DFT results

With rev-vdW-DF2, we obtain for Zr incorporated on the Hf sublattice (Zr_Hf) in HfSe₂ (hafnium selenide) (space group P-3m1, #164) (under -1.5% of biaxial strain in the (0001) plane, 1 in 9) (remark: doubtful: it includes the strain energy of another functional's geometry) a substitution energy of 0.07 eV. Calculations on Fe2O3 (space group R-3c) with r2SCAN+rVV10 yield a density of states within about 0.4 eV of the Fermi level of 0.828 states/eV per atom, a spin polarisation near the Fermi level of -27.11 % and a largest spin moment on one atom of 3.043 μB. When Fe2O3 (hematite, R-3c) is measured, the ordered moment is 4.9 μB (for Fe, bulk). Calculations on the (0001) ilmenite-type NiTiO₃ surface (9.2 Å film) with GGA-PBE yield a largest spin moment on one atom of 1.527 μB. With GGA-PBE, we obtain for Ba₂SrHfTi₂O₉ (space group P3m1, #156) a formation energy of -3.22 eV per atom. Calculations on S incorporated on the Te sublattice (S_Te) (site 1 of 6) in BiSb₅Te₆ (space group P3m1, #156) (1 in 18) with HSE06@PBE (remark: doubtful: the step to a band edge, which was taken from another method's bands, may not hold here) yield a computed gap between filled and empty levels of 0.121 eV. With r²SCAN, we obtain for ScTlS2 (space group P63/mmc) a lattice constant a of 3.785 Å, a lattice constant c of 14.96 Å, a density of 5.607 g/cm³, a mean distance to the nearest neighbour of 2.750 Å and a shortest distance between two atoms of 2.603 Å. Measurements on it find a = 3.761, c = 14.942 Å (powder). Calculations on Hf₃Zr₂S₉Se (space group Cm, #8) with r2SCAN+D3(BJ) yield a lattice constant a of 31.67 Å, a lattice constant b of 3.659 Å, a lattice constant c of 5.912 Å, a density of 5.262 g/cm³, a mean distance to the nearest neighbour of 2.551 Å and a β of the conventional cell of 90.09 °. With PET-OMat-S (machine-learned potential), we obtain for a neutral vacant Si site (Va_Si) in WGeSi (space group I4mm, #107) (27-atom cell, from the pure elements) a formation energy of 1.55 eV.